NiO (R-3m) by PW91 → max. atomic spin moment m<sub>s</sub> 1.355 μB; vs experiment: ordered moment 2 μB (rhombohedral, for Ni, neutron diffraction)
Al<sub>6</sub>As<sub>5</sub>P (Cm) by HSE06@PBE → computed E<sub>gap</sub> 2.1 eV
Ca<sub>2</sub>SrF<sub>6</sub>(10-10) surface (P-3m1), 10.2 Å slab by PET-MAD-S 1.6 (machine-learned potential) → specific surface energy 0.8 J m-2
marcasite-type FeP<sub>2</sub>(010) surface, 11.2 Å slab by DFT (PBEsol) (remark: doubtful) → VBM depth below vacuum 5.3 eV
monoclinic BiBaO<sub>3</sub> (C2/m), neutral Vac<sub>Bi</sub> (site 1 of 2), simulation box of 30 atoms by DFT (PBE) → average outward displacement of the defect's nearest neighbors 0.110 angstrom, maximum host-atom displacement 0.310 angstrom
AlI<sub>3</sub>O<sub>9</sub> (P6<sub>3</sub>) by DFT (PBE) → a 9.070 angstrom, unit-cell parameter c 5.416 angstrom, mass density 4.748 g/cm³, mean nearest-neighbour distance 1.842 angstrom, mean interatomic distance between aluminum and its 6 nearest neighbouring atoms 1.929 angstrom
GeP (C2/m) by HSE06@PBE → computed widest band gap in the vicinity of the Fermi level 0.754 eV, computed energy gap between occupied and unoccupied states 0.754 eV; vs experiment: band gap 0.9 eV
NiAs-type NiBi(10-10) surface, 14.2 Å slab by PW91 → D(E) averaged from about 0.2 eV below to about 0.2 eV above E<sub>F</sub> 0.719 states/eV per atom